PET-OMAD-S (machine-learned potential) predicts that ZrAgZnC2 (I-4m2) (-1.6% biaxial strain in the (001) plane) (remark: without LO-TO splitting) has a highest optical phonon frequency at Γ of 654 cm-1.
PBEsol gives Li3Ag (Fm-3m) (+2.4% biaxial strain in the (001) plane) a lowest zone-center optical phonon frequency (negative if imaginary) of 168.6 cm-1.
PBEsol gives Pd2SiGe (Pmc2_1) a density ρ of 8.571 g/cm^3, a mean nearest-neighbour distance of 2.451 Å, a cell parameter a of 3.514 Å, a lattice parameter b of 6.154 Å, a unit cell dimension c of 5.618 Å and an average nearest-neighbor distance at the 10-coordinate Pd site of 2.685 Å.
MACE-MPA-0 (machine-learned potential) gives PtNi5Ge2Si4 (Pm) (+3% biaxial strain in the (010) plane) a volume per atom of 12.8 Å³ per atom.
PBEsol predicts that Mg3ZnO4 (Cmmm) (+2.4% biaxial strain in the (001) plane, other dimensions held) (remark: without LO-TO splitting) has a highest optical phonon frequency at Γ of 523 cm-1.
PET-OMAD-S (machine-learned potential) gives NaLiLa2Se4 (P4/mmm) a lowest zone-center optical phonon frequency (negative if imaginary) of -134.5 cm-1.
optB88-vdW gives CdSnTe2 (P-6m2) a DOS near EF (about ±0.2 eV) of 0.342 states/eV per atom.
GLLB-SC predicts that BiYO2Te (I4mm) has a calculated lowest direct bandgap of 2.622 eV.
As measured, LaCuOS (P4/nmm) has a density of 6.14 g/cm³ (measured density) and a = 3.996, c = 8.517 Å (powder, X-ray diffraction). PBE gives LaCuOS (lanthanum copper oxysulfide) (P4/nmm) a density ρ of 6.084 g/cm^3, a mean nearest-neighbour distance of 2.394 Å, a cell parameter a of 3.997 Å, a unit cell dimension c of 8.559 Å and an average nearest-neighbor distance at the 8-coordinate Cu site of 2.623 Å.
LDA gives Ga2Al2B3As7 (I-4m2) a calculated lowest direct bandgap of 0.650 eV.
PET-MAD-S 1.6 (machine-learned potential) predicts that InGaN2 (P3m1) (+1.5% biaxial strain in the (10-10) plane, other dimensions held) (remark: without LO-TO splitting) has a highest optical phonon frequency at Γ of 631 cm-1.
When ScNbO4 (monoclinic wolframite-type, P2/c) at ambient pressure is measured, the band gap is 4.8 eV (powder, UV-vis diffuse reflectance). GW (G0W0@PBE) gives ScNbO4 (scandium niobate) (P-4m2) (at 12 GPa) a calculated Eg of 2.91 eV.
PBE gives Li2Co3TaO8 (R-3m) (-2% uniaxial strain along [0001]) a calculated lowest direct bandgap of 0.912 eV.
PBEsol gives SnS (tin(II) sulfide) (P6_3mc) a total energy with respect to the Pnma structure of 193.7 meV/atom.
r2SCAN gives CoNi2Si6 (I4/mmm) (+2% uniaxial strain along [100]) a calculated Eg of 0.00 eV.
PET-OMAD-S (machine-learned potential) predicts that SiGe (I-4m2) has a volume per atom of 16.6 Å³ per atom.
PBE predicts that MgCd4Te5 (I-4m2) (remark: doubtful: it includes the strain energy of another functional's geometry) has an enthalpy of formation of -0.47 eV per atom.
PET-MAD-S 1.6 (machine-learned potential) gives WMoN2 (P6_3/mmc) a volume per atom of 10.0 Å³ per atom.
SevenNet-l3i5 (machine-learned potential) predicts that PdAu (I4/mmm) has an energy relative to the P4/nmm ordering of -29.36 meV/atom.
PET-MAD-S 1.6 (machine-learned potential) predicts that Ge4ScBi3Te10 (Pm) (remark: without LO-TO splitting) has a highest optical phonon frequency at Γ of 207 cm-1.
SevenNet-l3i5 (machine-learned potential) gives Ca3ZnF8 (Cmmm) (remark: without LO-TO splitting) a highest optical phonon frequency at Γ of 443 cm-1.
LAK predicts that Hf2TiC3 (Immm) has a DOS near EF (about ±0.2 eV) of 0.114 states/eV per atom.
PBEsol predicts that SrMg2Tl (P4/mmm) has an enthalpy of formation of -0.10 eV per atom.
PBEsol predicts that Al2TaNbO8 (Cm) (-1.5% uniaxial strain along [010]) has a volume per atom of 11.7 Å³ per atom.